Calculated properties

CdTa2C in No. 194 by rev-vdW-DF2 => density of states within about 0.2 eV of the Fermi level 0.325 states/eV per atom
CsCl-type CoSi in No. 221 by MVS => density of states within about 0.2 eV of the Fermi level 0.707 states/eV per atom, mean Fermi velocity 2.314 10⁵ m/s, spin polarisation near the Fermi level -71.57 %, largest spin moment on one atom 0.809 μB
Co2FeSi in Fm-3m, -1.2% uniaxial strain along [001] by r2SCAN+SOC => density of states within about 0.2 eV of the Fermi level 0.214 states/eV per atom, largest spin moment on one atom 3.088 μB, largest orbital moment on one atom, in size 0.038 μB; vs experimental value: unstrained Co2FeSi (L2_1 full Heusler, Fm-3m): ordered moment = 2.6 μB (for Fe, 300 K, XMCD at L2)
AgAu5 in No. 65, +1% uniaxial strain along [010], other dimensions held by GGA-PBEsol => density of states within about 0.2 eV of the Fermi level 0.277 states/eV per atom, energy relative to the unstrained cell 0.927 meV/atom, uniaxial stress, positive in tension 1.861 GPa
AgGe in No. 63 by HISS+SOC => density of states within about 0.2 eV of the Fermi level 0.328 states/eV per atom
Sc4C2SbAs in P-6m2 by r²SCAN => density of states within about 0.2 eV of the Fermi level 0.276 states/eV per atom
AlGaNiAg in No. 99 by r²SCAN => density of states within about 0.2 eV of the Fermi level 0.239 states/eV per atom, mean Fermi velocity 9.421 10⁵ m/s, Drude plasma energy (mean over directions) 7.142 eV, Drude plasma energy (in the basal plane) 7.056 eV, Drude plasma energy (along c) 7.310 eV, resistivity times mean free path, ρλ (mean over directions) 10.51 10⁻¹⁶ Ω m²
Pd2ReTi3 in No. 123 by GGA-PBEsol => density of states within about 0.2 eV of the Fermi level 0.944 states/eV per atom, shear modulus (Hill average) 50.55 GPa, Young's modulus (Hill average) 139.1 GPa, elastic constant C11 269.3 GPa, elastic constant C12 143.9 GPa, elastic constant C13 173.6 GPa